Experimentally, GeI2 (P-3m1) has a band gap of 2.59 eV (optical measurement). With DFT (LDA), we obtain for GeI2 (R-3m) a calculated widest gap in the density of states around E_F of 1.833 eV and a calculated gap between the highest occupied and lowest unoccupied levels of 1.833 eV.

With Hartree-Fock, we obtain for the neutral O self-interstitial (O_i) in YKO2 (P6_3/mmc) (32-atom host supercell) a calculated widest gap in the density of states around E_F of 13.32 eV and a calculated gap between the highest occupied and lowest unoccupied levels of 13.32 eV.

With SCAN0, we obtain for InScS2 (R-3m) a calculated widest gap in the density of states around E_F of 1.682 eV and a calculated gap between the highest occupied and lowest unoccupied levels of 1.682 eV.

Calculations on Cl substituting for O (ClO) (5-fold site) in NbScSr2O6 (C2/m) (1 out of 24) with DFT-HSE06 yield a calculated widest gap in the density of states around E_F of 4.370 eV and a calculated gap between the highest occupied and lowest unoccupied levels of 0.000 eV.